Simulation summary

O₅Ta₂ (space group Pbam), shear strain of +3.38% between the [010] and [100] directions
functional: HSE06@PBE
calculated min. direct gap: 4.800 eV
expt.: unstrained O5Ta2 (Amm2): band gap 4.0 eV (powder, diffuse reflectance)

monoclinic P₂W, -1.6% uniaxial deformation along [010]
functional: rev-vdW-DF2
calculated bandgap energy: 0.0 eV
expt.: unstrained P2W (Cmc21): band gap 0 eV (a metal, no gap)

CuZr (space group Pm3̄m), +1.6% uniaxial deformation along [110]
functional: GGA-PBEsol
remark: doubtful
net magnetization: 0.1 Bohr magnetons per atom

SnCdS2, sheet, on the lattice of SnCdSe2
functional: r²SCAN
remark: doubtful
IP: 6.0 eV

O₁₀Ta₃V (space group Pm), under biaxial strain of +1.6% in the (001) plane
functional: PET-OMat-S+D3(BJ) (machine-learned potential)
atomic volume: 14 Å^3/atom

N₅TaTi₃Zr (space group I4mm)
functional: MACE-MPA-0 (machine-learned potential)
atomic volume: 10 Å^3/atom

cotunnite-type O₂Th
functional: GGA-PBEsol
remark: without LO-TO splitting
highest optical phonon frequency at Γ: 595 cm^-1
expt.: O2Th (Fm-3m): highest zone-centre phonon 466 cm⁻¹ (by Raman spectroscopy, on a single crystal)

CNb₂O (space group R3̄m), +2% uniaxial deformation along [11̄00]
functional: GGA-PBEsol
unit-cell parameter c: 15.51 Å
density: 7.867 g/cm3
average nearest-neighbor distance ⟨d_NN⟩: 2.189 Å
shortest Nb–X distance (X in the first shell): 2.136 Å
longest Nb bond length in the first coordination shell: 2.374 Å
⟨ε_⊥⟩: -0.670 %

CdHgPCl (space group Pmm2), -1.2% biaxial strain in the (010) plane
functional: PBE+D3(BJ)
remark: without LO-TO splitting
highest optical phonon frequency at Γ: 372 cm^-1

MnO₂ (space group Pa3̄), ferromagnetic (001) sheets with alternating magnetization
functional: rSCAN
remark: doubtful: it includes the strain energy of another functional's geometry
ΔE vs. FM start: -61.41 meV per Mn atom

In₂Pt₃ (space group P6₃/mmc), -1.5% uniaxial deformation along [0001]
functional: GGA-PBEsol
atomic volume: 18 Å^3/atom

As₂In₃P (space group Pmm2)
functional: MACE-MPA-0 (machine-learned potential)
G_VRH: 23.24 GPa
aggregate Young's modulus Y (VRH): 61.53 GPa
ν_H: 0.324
empirical-model Hv: 3.508 GPa
polycrystalline P-wave velocity: 4.190 km/s
transverse wave speed c_T in a polycrystalline solid: 2.138 km/s